Computed values

At the DFT (r2SCAN) level, the (100) face of MgO6Sr2W (I4/m) (t_film = 11.1 Å) shows a specific surface energy of 1.5 J m-2.

According to DFT-PBEsol, CaFH (F-43m) has a lattice constant a of 5.398 Å.

According to PBE+D3(BJ), neutral V_Si (site 8 of 8) in C3GeSi8 (P3m1) (cell size N_atoms = 36) has a DOS within ~0.4 eV of EF of 0.186 states/eV per atom.

According to DFT (LDA), the (001) face of GeSiTi (P2/c) (t_film = 12.1 Å) has a work function of 4.8 eV.

At the DFT-PBEsol level, LiNaO6Ta2 (R3) shows a Hill shear modulus of 81.77 GPa, a polycrystalline Young's modulus (Hill) of 200.2 GPa, a highest phonon frequency at q = 0 for the cell used in the calculation of 926.3 cm^-1, an excess enthalpy over a mechanical mixture of R3c LiTaO3 and R3c NaTaO3 of 18.6 meV atom⁻¹, a Poisson's ratio (Hill) of 0.224 and a longitudinal acoustic velocity (polycrystalline average) of 5.673 km/s.

According to MACE-MPA-0 (machine-learned potential), B4Fe3Ni (Pmn21) has a cell volume per atom of 8 Å³/atom.

At the DFT-PBE level, Cd_Na in LuNaS2 (R-3m) (1 out of 7) shows a substitution energy E_sub of 2.7 eV.

According to DFT (LDA), ordered Mg0.25Zn0.75O (P-43m) (remark: doubtful: it includes the strain energy of another functional's geometry) has an excess enthalpy over a mechanical mixture of F-43m ZnO and F-43m MgO of -9.519 meV atom⁻¹.

At the vdW-DF-cx level, neutral O_i in CoO2Zn (P-4m2) (cell size N_atoms = 32) shows a DOS within ~0.4 eV of EF of 0.500 states/eV per atom, a total spin moment ms of the cell of 0.000 μB and a highest spin magnetic moment among all atomic sites of 2.258 μB.

At the DFT (r2SCAN) level, neutral V_As (site 4 of 4) in ordered Al0.5Ga0.5As (Cm) (cell size N_atoms = 36) shows a highest spin magnetic moment among all atomic sites of 0.137 μB.

At the DFT-PBE level, a neutral P vacancy in Al2AsP (P3m1) (36-atom cell, from the pure elements) shows a formation energy of 4.0 eV.

According to DFT (LDA), the (100) face of BCaGeP (P4/nmm) (t_film = 10.0 Å) (remark: doubtful: it includes the strain energy of another functional's geometry) has a specific surface energy of 0.8 J m-2.

According to DFT (r2SCAN), Li_Pd (next to 4 Mn, 4 Ni and 4 Pd) in FeMnNi3Pd3 (Pmmm) (16.7% Li doping) has a DOS within ~0.4 eV of EF of 0.479 states/eV per atom, a spin polarization P close to the Fermi level of -44.02 %, a total spin moment ms of the cell of 20.11 μB and a highest spin magnetic moment among all atomic sites of 3.979 μB.

According to PET-OMat-S (machine-learned potential), orthorhombic IrSi has a heat of formation of -0.7 eV/atom. Experimentally, IrSi (Pnma) has a formation enthalpy of -128.8 kJ/mol (powder, high-temperature direct synthesis calorimetry).

At the DFT-PBEsol level, the (11-20) face of PbSnTe2 (R-3m) (t_film = 4.5 Å) shows a calculated band gap Eg of 0.8 eV.

At the PET-OMAD-S (machine-learned potential) level, the (100) face of ordered Hf0.5Ti0.5N (P4/nmm) (t_film = 6.3 Å) shows a specific surface energy of 2.8 J m-2.

At the HSE06@PBE level, neutral V_Se (site 2 of 4) in MoSSe (P3m1) (cell size N_atoms = 36) shows a calculated maximum gap around the Fermi energy of 0.833 eV and a calculated energy separation between the highest filled and lowest empty states of 0.833 eV. Experimentally, MoSSe (P3m1) has an optical gap of 1.78 eV (film, 1 layer, 0 K, photoluminescence of the neutral exciton).

At the RPBE level, the (110) surface of Hf3AlN (Cmcm) (9.5 Å film) shows a work function of 2.8 eV.

According to PET-OMAD-S (machine-learned potential), In2GaP2As (Cm) has a cell volume per atom of 24 Å³/atom.

According to DFT (r2SCAN), the (110) face of chalcopyrite As2CdGe (t_film = 4.2 Å) has a specific surface energy of 0.5 J m-2.

According to DFT-PBEsol, CaMn4Se8Zn (F-43m) (remark: not the ground state) has a magnetic moment per atom of 1.1 μB per atom.

At the DFT (LDA) level, the (001) face of moganite (O2Si) (C2/c) (t_film = 13.7 Å) shows a calculated minimum vertical band gap of 2.572 eV. In experiments on bulk O2Si (P42/mnm), the optical gap is 8.75 eV (single crystal, 290 K, optical absorption threshold).

At the hybrid DFT (HSE06) level, AlInO6Sc2 (Cm) shows a calculated band gap Eg of 4.8 eV.

According to DFT-PBE, the (100) face of polar orthorhombic O2Zr (t_film = 7.9 Å) has a conduction band minimum below the vacuum level of 3.6 eV. When O2Zr (phase not stated) is measured, the electron affinity is 2.5 eV.

At the PW91 level, the (11-20) face of wurtzite MgO (t_film = 16.5 Å) shows an E_vac − E_VBM of 5.7 eV. In experiments on MgO (Fm-3m), the ionisation energy is 6.7 eV (MIES).

According to DFT (LDA), the (001) face of HfO4V (P21) (t_film = 14.9 Å) has a highest spin magnetic moment among all atomic sites of 1.020 μB.

According to DFT (r2SCAN), the (110) surface of HfSi2C3 (Cmc21) (14.9 Å film) has a specific surface energy of 2.3 J m-2.

At the HSE06@PBE level, a sheet of PbCdTe2 (R3m) (2 layers) shows a calculated band gap Eg of 1.2 eV.

At the DFT (r2SCAN) level, a neutral Li interstitial in PbSiC2 (P3m1) (36-atom cell) (remark: doubtful) shows a total spin moment ms of the cell of 0.000 μB and a highest spin magnetic moment among all atomic sites of 0.000 μB.

At the PET-MAD-S 1.6 (machine-learned potential) level, the (11-20) face of ordered KCl0.5I0.5 (R-3m) (t_film = 9.1 Å) shows a specific surface energy of 0.2 J m-2.

According to DFT-PBE, neutral V_Hg (site 5 of 6) in Hg6Se5Te (P3m1) (cell size N_atoms = 36) (remark: doubtful: the moment doesn't fit the electron count, so bands are partly filled on this k-mesh) has a total spin moment ms of the cell of 0.646 μB and a highest spin magnetic moment among all atomic sites of 0.059 μB.

At the DFT-PBE level, an ultrathin sheet of B3NP2 shows a conduction band minimum below the vacuum level of 3.6 eV.